- BeAlPTe in R3m: HSE06+D3 calculated bandgap energy 2.18 eV
- K2Sc3Zr6O4N8 in Cm, #8: r2SCAN total magnetic moment per atom 0.00 μB/atom
- Sc6GeS5 in P6_322, #182: PBEsol calculated bandgap energy 0.00 eV
- orthorhombic BiCrO3: r2SCAN+U maximum local magnetic moment 2.41 μB, magnetization 0.00 T, FM stabilisation energy against the most favourable competing order -29.8 meV per magnetic atom [measured: BiCrO3 (C2/c): saturation moment per atom = 0.01 μB (in a saturating field, approximate weak net moment of antiferromagnet, below 120 K); BiCrO3 (C2/c): ordered moment = 2.55 μB (for Cr, by neutron diffraction)]
- Ba3Sc2Cu6In2O5 in Pmm2: PBEsol bulk modulus B 78 GPa
- Sc3Pd4Sn in Im-3m, #229: r2SCAN V/N 17.8 Å³ per atom
- MnIr2Au2Al in P4mm, #99: r2SCAN ΔEf -0.39 eV atom⁻¹
- La3SiTe2 in C2/c, #15: r2SCAN+rVV10 V/N 32.8 Å³ per atom
- Li3Cu2Al5Se4S6 in C222, #21: HSE06 calculated minimum direct band gap 3.44 eV, theoretical density 3.22 g cm⁻³, decomposition energy ΔEd (compound minus competing phases) 23 meV/atom
- wurtzite MgS: r2SCAN hole self-trapping energy 0.37 eV, ε_STH − ε_VBM 1.89 eV
- Ti4(CN2)N4 in Immm, #71: r2SCAN (remark: the magnetic order is undecided) total magnetic moment per atom 0.06 μB/atom
- LiPbZnTaO6 in R3, #146: HSE06 calculated bandgap energy 3.46 eV
- Hf7Ti2Ge2N8 in P-6m2, #187: r2SCAN bulk modulus B 227 GPa
- Pd16B3(110) in C2/c, #15: r2SCAN surface energy 1.73 J/m^2
- Ga3AsP2 in Cmc2_1, #36: HSE06+D3 total magnetic moment per atom 0.00 μB/atom
- cubic La2O3: HSE06 low-frequency dielectric constant 17.0 [measured: La2O3 (Ia-3): static permittivity = 17 (film, electrical measurement)]
- Na3NbO4 in C2/m, #12: r2SCAN theoretical density 3.87 g cm⁻³, decomposition energy ΔEd (compound minus competing phases) -106 meV/atom, cohesive energy (E_coh) 5.07 eV atom⁻¹ [measured: density = 3.84 g/cm³ (form A, monoclinic, X-ray density, Z = 8, X-ray powder diffraction)]
- KYSiS4 in P21: r2SCAN total magnetic moment per atom 0.00 μB/atom
- Tl2Nb4O11 in C2/c, #15: r2SCAN+rVV10 theoretical density 6.81 g cm⁻³, decomposition energy ΔEd (compound minus competing phases) 24 meV/atom, cohesive energy (E_coh) 6.30 eV atom⁻¹
- Ca2GaAl3O8 in Pm, #6: HSE06 calculated minimum direct band gap 6.21 eV
- pyrochlore Gd2Ti2O7: r2SCAN elastic shear modulus 107 GPa, E-modulus 273 GPa
- MgAl6SiP8 in Pm, #6: derived from HSE06, and from the study of doping limits (r2SCAN, against HSE06's band edges) doping-limit window width 0.77 eV
- AgAl2(211) in Fm-3m, #225: r2SCAN E_vac − EF 4.07 eV
- NaHg11Zn5RuO18 in P1, #1: r2SCAN (remark: the magnetic order is undecided) total magnetic moment per atom 0.03 μB/atom
- orthorhombic YF3: HSE06 calculated bandgap energy 10.26 eV
- Ta4BC3 in Cmcm, #63: r2SCAN elastic shear modulus 212 GPa, E-modulus 522 GPa
- Sb2SiO5(110) in Cmc2_1, #36: r2SCAN ionization energy 5.98 eV
- SrCu9Al4(110) in I4/mcm, #140: r2SCAN E_vac − EF 3.25 eV
- SrHf(AsO4)2 in C2/m, (101) surface: r2SCAN ionization energy 7.40 eV
- Y3Si in Pnma: r2SCAN elastic shear modulus 37 GPa, E-modulus 91 GPa
- LiMo3B8(20-1) in C2/m, #12: r2SCAN surface energy 1.83 J/m^2
- Zr2Fe3Ni(10-17) in R-3m, #166: r2SCAN E_vac − EF 3.73 eV